Calculated properties

AgFe (P4/mmm, tetragonal) was studied in GGA-PBE, where its V/N equals 15.0 Å^3/atom. Within r2SCAN meta-GGA, SnZrBa2O6 (P4/mmm, tetragonal) is found to have a calculated band gap of 2.98 eV. In experiments on BaZr0.5Sn0.5O3 (alloy, Pm-3m), the band gap is 4.2 eV (UV-vis diffuse reflectance at room temperature). Within HSE06@PBE, Ge6STe5 (P1) (+0.5% biaxial strain in the (001) plane) is found to have a calculated minimum vertical band gap of 0.854 eV. FeCo3 (Pm-3m, cubic) was studied in GGA-PBE, where its magnetic moment equals 1.79 μ_B/atom.